DFT results

1. NaAgO in I4/mmm, -1% uniaxial strain along [001]: PBE volume 17.7 Å³ per atom [experiment: unstrained NaAgO (I4/mmm): volume = 17.43 Å³/atom (diffraction)]
2. L10 MgIn, +2% biaxial strain in the (110) plane, other dimensions held: AM05 lowest optical phonon at the zone centre (negative if imaginary) 128.7 cm⁻¹
3. orthorhombic ordered Ga0.2Al0.8P in Imm2: PBEsol lattice constant a 3.867 Å, lattice constant b 19.32 Å, lattice constant c 5.461 Å, density 2.707 g/cm³, mean distance to the nearest neighbour 2.365 Å, shortest distance from Ga to its first shell of neighbours 2.361 Å
4. hexagonal LaPd2Ga3 in P6/mmm, +2.4% biaxial strain in the (10-10) plane: PBE density of states within about 0.2 eV of the Fermi level 0.407 states/eV per atom, energy relative to the unstrained cell 11.63 meV/atom, mean in-plane stress, positive in tension 3.974 GPa
5. hexagonal Ca3S2Se in P-6m2: PBEsol lattice constant a 3.988 Å, lattice constant c 10.27 Å, density 3.092 g/cm³, mean distance to the nearest neighbour 2.843 Å
6. B6N5P in Cm, +1.6% biaxial strain in the (001) plane, other dimensions held: rev-vdW-DF2 (remark: doubtful) density of states within about 0.4 eV of the Fermi level 0.082 states/eV per atom, energy relative to the unstrained cell 8.417 meV/atom
7. 4H-SiC in P63mc, -2.4% biaxial strain in the (0001) plane: GFN1-xTB (tight binding) hole mass (harmonic mean over directions) 1.040 m_e, energy relative to the unstrained cell 20.84 meV/atom, mean in-plane stress, positive in tension -12.76 GPa [experiment: unstrained SiC (4H, P63mc): hole mass = 1 m_e (density-of-states)]
8. tetragonal Mg2YCSb in P4/mmm: PBEsol energy of formation -0.44 eV per atom
9. ScZnInO4 in R3m, +0.5% biaxial strain in the (0001) plane: rev-vdW-DF2 energy relative to the unstrained cell 0.641 meV/atom, mean in-plane stress, positive in tension 1.505 GPa
10. tetragonal PbSnO2 in P4mm, +1.2% biaxial strain in the (001) plane: r²SCAN+rVV10 energy relative to the unstrained cell 2.544 meV/atom, mean in-plane stress, positive in tension 1.920 GPa
11. Ba2OI2 in Cmmm: PBE+D3(BJ) calculated band gap 2.66 eV
12. rhombohedral MnZrO3 in R-3: PBE+U volume 12.6 Å³ per atom